DFT results

Compound	Space group	System	measured	Method	Calculated minimum direct band gap [eV]
InB2N3	No. 176	under 2 GPa	-	vdW-DF2	2.299
Sr3TiSnO7 (strontium titanium tin oxide)	No. 107	-	-	GGA-PBEsol	2.284
magnesium germanium nitride	No. 166	-0.5% strain applied along the [1-100] axis	MgGeN2 (Pna21): band gap 4.28 eV (film, optical transmittance)	DD-r²SCANH	4.954
Cd4HgS2Te3	No. 160	with the lattice vectors of HgZn4S2Te3	-	HSE	0.534